Calculated properties

According to DFT-PBE, Er3Mn6Ge2 (erbium manganese germanide) [Im-3m, No. 229] has a ΔHf of -0.2 eV per atom.

According to PET-OMat-S (machine-learned potential), L10 FeNi [P4/mmm, No. 123] (biaxial ε∥ = -1%, (001) plane) has a cell volume per atom of 11 A^3/atom. Experiment gives unstrained FeNi (P4/mmm) a volume of 11.49 Å³/atom (diffraction).

According to MACE-MPA-0 (machine-learned potential), RuCoNiSi6 (ruthenium cobalt nickel silicide) [P3m1, No. 156] has a lowest zone-centre optic mode frequency (negative when imaginary) of 71.97 cm-1.

According to DFT-PBE, Ba2MnSnO6 (barium manganese tin oxide) [P-3m1, No. 164] (+1% strain applied along the [0001] axis) has a cell volume per atom of 16 A^3/atom.

According to DFT-PBEsol, ordered Hf0.5Ti0.5Si [Pmc21, No. 26] (+2.4% strain applied along the [100] axis) has a lattice parameter along the a axis of 3.785 Å, a cell length b of 5.093 Å, a c lattice constant of 6.612 Å, a crystal density of 7.362 g cm⁻³, an average nearest-neighbor distance ⟨dNN⟩ of 2.540 Å and a shortest Hf–X distance (X in the first shell) of 2.614 Å.

At the SevenNet-l3i5 (machine-learned potential) level, ordered In0.5Ga0.5N [Cm, No. 8] (+1% strain applied along the [001] axis) shows a cell volume per atom of 14 A^3/atom.

According to rev-vdW-DF2, tin(IV) fluoride (SnF4) [I4/mmm, No. 139] (biaxial ε∥ = +1.6%, (001) plane) has a strain-induced change in total energy of 4.428 meV per atom and a ⟨σ∥⟩ (tension positive) of 4.038 GPa.

According to DFT-PBE, Tm2Ni3Si5 [Ibam] has a cell volume per atom of 15 A^3/atom.